Calculated properties

Compound & Space group & Case & Method & Result & experimental value \\
\hline
HfTiO4 (hafnium titanate) & P2_1/m, no. 11 & - & HSE06 & calculated Eg (direct) 5.098 eV & - \\
Sn (tin) & Ia-3, no. 206 & under uniaxial strain of -1% in the [001] direction & PET-MAD-S 1.6 (machine-learned potential) & cell volume per atom 32.1 Å^3/atom & unstrained Sn (I41/amd): volume = 27.05 Å³/atom (diffraction) \\
TaSbSe5 & I4mm & - & PBEsol & E_form 0.13 eV/atom & - \\
PtNi3Si4 & R3, no. 146 & - & PBE & cell volume per atom 12.5 Å^3/atom & - \\